First-principles data

We ran HSE06@PBE on wurtzite BeO (P63mc) (+1% biaxial strain in the (0001) plane, other dimensions held) and found that its calculated E_gap is 9.3 eV. In experiments on unstrained BeO (P63mc), the band gap is 10.5 eV. When ordered YSc0.5In0.5N2 (R3m, rhombohedral) (under biaxial strain of -0.5% in the (11-20) plane) is calculated with PBE, the calculated E_gap is 0.9 eV. We ran GW (G0W0 from PBEsol) on HfZr3O8 (P-42m) and found that its calculated E_gap is 5.8 eV. When NbO6Pb2Sc (Pmm2, orthorhombic) (under biaxial strain of -3% in the (010) plane) is calculated with mBJ, the calculated E_gap is 2.7 eV. In experiments on unstrained NbO6Pb2Sc (alloy, Pm-3m), the band gap is 3.2 eV (optical absorption edge). We ran PBE0@PBE on HfO8Sn3 (P2/m, monoclinic) (under biaxial strain of +2.4% in the (001) plane) and found that its calculated E_gap is 3.9 eV. When monoclinic AlGaO3 (under uniaxial strain of +1.6% in the [100] direction, other dimensions fixed) is calculated with HSEsol, the calculated E_gap is 5.0 eV. Experimentally, AlGaO3 (alloy, R-3c) has a band gap of 6.45 eV (film, XPS energy-loss onset). We ran MS2 on GeO6Si2 (C222, orthorhombic) and found that its calculated E_gap is 4.8 eV. We ran HSE06 on chalcopyrite silver aluminum telluride (uniaxial [100] strain of -1.5%) and found that its calculated E_gap is 2.1 eV. Measurements on unstrained AgAlTe2 (I-42d) find a band gap of 2.27 eV (300 K, room-temperature measurement quoted from Tell et al.).